| formula | symmetry | case | method | result | experimental value |
|---|---|---|---|---|---|
| Ag3Pd/Ag(111) at −1% strain, 150 °C | - | - | RPBE energies in a Boltzmann average over cells with 0 to 3 CO | CO coverage 0.039 ML | - |
| Li–O complex in 400-nm-thick Ga18In18N36 with a doping concentration of 1×10¹⁷ cm⁻³ | - | - | drift-diffusion with HSE06 capture coefficients and PBE+U band edges corrected to HSE06 | open-circuit voltage 1.12 V | - |
| intermetallic LaSmThAl6 | P6mm, No. 183 | - | r2SCAN meta-GGA | volume 24.0 Å³ per atom | - |
| LiNpO4 | P21/c | (100) surface | HSE06, with the vacuum from r2SCAN+rVV10 | ionisation energy by HSE06 at the most stable face 6.53 eV; electron affinity by HSE06 3.36 eV | - |
| simulated GeH3Br | - | - | VASP (PBE-MBD) | lattice energy 43.1 kJ/mol; molar volume 52.3 cm³/mol; density 2.97 g/cm³ | - |
| ordered Sr0.5Ca0.5Pd | Fm-3m, No. 225 | - | r2SCAN meta-GGA | computed band gap 0.00 eV | - |
| HO–Si–Si–NH2 surface dimer | - | - | r2SCAN ΔSCF with a full core hole | Si 2p shift of the right atom 0.46 eV | - |
| BaCaRuSi | P4/nmm | (001) surface | r2SCAN+rVV10 | surface energy 0.38 J/m² | - |
| cobalt tin tantalum sulfide (CoSn2TaS8) | P1, No. 1 | - | r2SCAN+rVV10 | magnetic moment 0.00 μB per atom | - |
| copper cadmium iodide (CuCdI3) | R-3m, No. 166 | - | optB86b-vdW | volume 31.9 Å³ per atom | - |
| Ru: the Ru(0001) surface with 3 C and 1 O added, structure 0656a5 | - | - | Our DFT code (PBEsol) | energy from the start -0.29 eV | - |
| MgGa2GeO6 | R3, No. 146 | (11-20) slab, against: GaAs | band alignment (HSE06, as a correction to r2SCAN+rVV10) | barrier for electrons from GaAs by HSE06 -0.41 eV; barrier for holes from GaAs by HSE06 3.86 eV; limiting barrier from GaAs by HSE06 -0.41 eV | - |
| osmium germanide (OsGe2) | C2/m, No. 12 | - | HSE06 hybrid DFT | computed least direct gap 0.79 eV | - |
| YNi | Pm-3m | (210) surface, no spin | r2SCAN meta-GGA | work function 3.26 eV | - |
| NbOCl3 | C2/c, No. 15 | - | r2SCAN+rVV10 | volume 24.6 Å³ per atom | NbOCl3 (P-421m): volume 23.43 Å³/atom (diffraction) |
| LuNi4Ga2 | P42/mnm | - | r2SCAN meta-GGA | magnetic moment 0.00 μB per atom | - |
| FeAsP3 | P2_1, No. 4 | - | r2SCAN+rVV10 | density 4.96 g/cm³; energy above competing phases 113 meV/atom; cohesive energy 3.94 eV/atom | - |
| intermetallic Zr2WTc | Fm-3m, No. 225 | (110) slab | r2SCAN+rVV10 | work function 4.44 eV | - |
| wolframite-type InVO4 | P2/c | (010) surface | band alignment in G0W0 (on r2SCAN's bands) | ionisation energy by G0W0 7.72 eV; electron affinity by G0W0 at the most stable face 4.77 eV | - |
| BiCd2O2(PO4) | Pna2_1, No. 33 | - | r2SCAN meta-GGA | formation energy -1.80 eV per atom | - |
| bismuth rhodium oxide (BiRhO3) | R-3, No. 148 | - | r2SCAN meta-GGA | density 7.86 g/cm³; energy above competing phases 76 meV/atom; cohesive energy 4.27 eV/atom | - |
| yttrium niobium oxide (YNb3O3) | Pm-3m, No. 221 | (111) slab, alternate slab termination | r2SCAN meta-GGA | surface energy 0.90 J/m² | - |
| lead iodide (PbI2) | R3m, No. 160 | H_i defect | the study of a defect in DD-RSH-CAM (on r2SCAN+rVV10's structures) | defect's donor level by DD-RSH-CAM, below the conduction-band bottom 1.95 eV; defect's acceptor level by DD-RSH-CAM, above the valence-band top 1.37 eV; defect's deepest level by DD-RSH-CAM, from the nearer band edge 1.37 eV | - |
| ZnInIO6 | P42nm | - | r2SCAN+rVV10 | volume 11.6 Å³ per atom | - |